DFT results

formula & space group & system & functional & result & expt. \\
\hline
La2Ir4AsP3 & P-4m2 & Ga substituting for As, 1 in 4 & r2SCAN & lattice constant a 4.208 Å; lattice constant c 9.803 Å; mean distance from the doped site to its 4 nearest neighbours 2.447 Å; change in volume per atom -0.173 % & - \\
CoMoTiHf & F-43m & point defect Fe_Co, sublattice concentration 1/8 & r2SCAN & lattice constant a 6.293 Å; mean distance from the doped site to its 8 nearest neighbours 2.775 Å; change in volume per atom 1.109 % & - \\
BiScO4 & P2/c & - & HSE06 & lattice constant a 4.881 Å; lattice constant b 5.790 Å; lattice constant c 5.306 Å; density 7.043 g/cm³; mean distance to the nearest neighbour 2.065 Å; β of the conventional cell 91.42 ° & - \\
orthorhombic PbCsBr3 & Pnma & - & HSE06 & lattice constant a 9.993 Å; lattice constant b 4.633 Å; lattice constant c 17.07 Å; density 4.871 g/cm³; mean distance to the nearest neighbour 3.125 Å; mean distance from Br to its nearest neighbour 3.008 Å & a = 8.261 Å (powder XRD, on the paper's own axes), density 4.86 g/cm³ (orthorhombic) \\
CsCaAt3 & P63/mmc & K substituting for Cs, 1 in 6 & r2SCAN & lattice constant a 8.694 Å; lattice constant c 7.705 Å; change in volume per atom -0.462 % & - \\
CaTi2O4-type Al2MgO4 & - & point defect C_O (next to 3 Al), x_C = 4.17% & HSE06 & lattice constant a 2.802 Å; lattice constant b 9.183 Å; lattice constant c 9.386 Å; mean distance from the doped site to its 3 nearest neighbours 2.038 Å; change in volume per atom 1.633 % & - \\
Fe6UGe6 & P6/mmm & - & PBEsol & lattice constant a 5.006 Å; lattice constant c 8.016 Å & - \\
AlCu2Nb & P4/mmm & - & r2SCAN & lattice constant a 2.840 Å; lattice constant c 6.847 Å; density 7.426 g/cm³; mean distance to the nearest neighbour 2.580 Å; mean distance from Al to its 12 nearest neighbours 2.624 Å & - \\
SnAg2SeTe2 & Cm & - & PBEsol & lattice constant a 7.588 Å; lattice constant b 13.37 Å; lattice constant c 7.219 Å & - \\
BiY4AsTe2 & P2/m & - & r2SCAN & lattice constant a 7.524 Å; lattice constant b 4.306 Å; lattice constant c 7.531 Å & - \\
ordered In0.5Ga0.5S0.25Se0.75 & P1 & - & r2SCAN+D3(BJ) & lattice constant a 3.819 Å; lattice constant b 6.667 Å; lattice constant c 16.92 Å & - \\
Sn3GeSi12 & Cm & - & r2SCAN & lattice constant a 13.27 Å; lattice constant b 3.984 Å; lattice constant c 13.91 Å & - \\
ilmenite-type ZnTiO3 & R-3 & In substituting for Zn, 1 in 8 & r2SCAN & lattice constant a 5.097 Å; lattice constant c 13.96 Å; mean distance from the doped site to its 6 nearest neighbours 2.163 Å; change in volume per atom 1.699 % & - \\
ordered Ga0.25Al0.75As0.75Sb0.25 & Amm2 & point defect In_Ga, x_In = 25% & HSE06 & lattice constant a 4.126 Å; lattice constant b 8.251 Å; lattice constant c 11.66 Å; mean distance from the doped site to its 4 nearest neighbours 2.654 Å; change in volume per atom 1.229 % & - \\
CrSi & P4/nmm & - & r2SCAN & lattice constant a 3.006 Å; lattice constant c 5.119 Å & - \\
Ga2Au3Y & C2/m & - & r2SCAN & lattice constant a 15.93 Å; lattice constant b 4.457 Å; lattice constant c 6.642 Å; density 11.99 g/cm³; mean distance to the nearest neighbour 2.651 Å; β of the conventional cell 105.7 ° & - \\
Sc3RuRh2Ga3 & P-62m & - & r2SCAN & lattice constant a 7.303 Å; lattice constant c 3.204 Å; density 7.303 g/cm³; mean distance to the nearest neighbour 2.663 Å; shortest distance between two atoms 2.582 Å & - \\
HfNb7C6Si2 & P3m1 & - & r2SCAN & lattice constant a 3.191 Å; lattice constant c 23.12 Å & - \\
Nb5Se4 & I4/m & Mo substituting for Nb (7-fold site), 1 in 15 & r2SCAN & lattice constant a 9.926 Å; lattice constant c 3.445 Å; mean distance from the doped site to its 7 nearest neighbours 2.696 Å; change in volume per atom -0.490 % & - \\
RhPCl2 & - & Te substituting for P in a sheet, 1 in 9 & r2SCAN & lattice constant a 3.510 Å; height between the outermost atoms 5.619 Å; mean distance from the doped site to its 4 nearest neighbours 2.553 Å; change in area per atom 1.576 % & - \\
B-type Sc2O3 & C2/m & Ti substituting for Sc (site 2 of 3), 1 in 18 & r2SCAN & lattice constant a 13.24 Å; lattice constant b 3.183 Å; lattice constant c 7.973 Å; mean distance from the doped site to its 6 nearest neighbours 2.083 Å; change in volume per atom -0.509 % & - \\
Co3IrZr2 & R-3m & point defect Cu_Ir, sublattice concentration 1/4 & r2SCAN & lattice constant a 4.839 Å; lattice constant c 13.06 Å; change in volume per atom 3.295 % & - \\
Al4Ga2P3As3 & P3m1 & - & r2SCAN & lattice constant a 3.930 Å; lattice constant c 19.41 Å & - \\
2H-TaS2 & - & point defect Bi_Ta, x_Bi = 12.5% & r2SCAN+D3(BJ) & lattice constant a 3.392 Å; lattice constant c 12.14 Å; mean distance from the doped site to its 6 nearest neighbours 2.683 Å; change in volume per atom 4.867 % & - \\
AuPd & Pmma & - & r2SCAN & lattice constant a 4.708 Å; lattice constant b 2.845 Å; lattice constant c 4.847 Å; density 15.52 g/cm³; mean distance to the nearest neighbour 2.796 Å; shortest distance between two atoms 2.796 Å & - \\
Al3MnLa & R-3m & - & r2SCAN & lattice constant a 6.517 Å; lattice constant c 7.985 Å & - \\
alpha-Ti & - & point defect Ru_Ti, sublattice concentration 1/36 & PBEsol & lattice constant a 2.892 Å; lattice constant c 4.578 Å; mean distance from the doped site to its 12 nearest neighbours 2.832 Å; change in volume per atom -0.863 % & - \\
Al5Ru6Ta & Cmmm & - & r2SCAN & lattice constant a 4.272 Å; lattice constant b 12.76 Å; lattice constant c 6.031 Å & - \\
AuPtCa2 & Fm-3m & - & r2SCAN & lattice constant a 7.071 Å & - \\
Zn3NbZr4 & P4/mmm & point defect Na_Zr (next to 4 Nb, 4 Zn and 6 Zr), x_Na = 6.25% & PBEsol & lattice constant a 3.362 Å; lattice constant c 13.03 Å; mean distance from the doped site to its 14 nearest neighbours 3.113 Å; change in volume per atom 0.341 % & - \\
GaPd4La & Cmmm & point defect Sn_Ga, x_Sn = 25% & r2SCAN & lattice constant a 5.614 Å; lattice constant b 8.823 Å; lattice constant c 4.476 Å; mean distance from the doped site to its 8 nearest neighbours 2.696 Å; change in volume per atom 1.819 % & - \\
Ir3FeLa2P4 & P-4m2 & - & PBEsol & lattice constant a 4.139 Å; lattice constant c 9.498 Å & - \\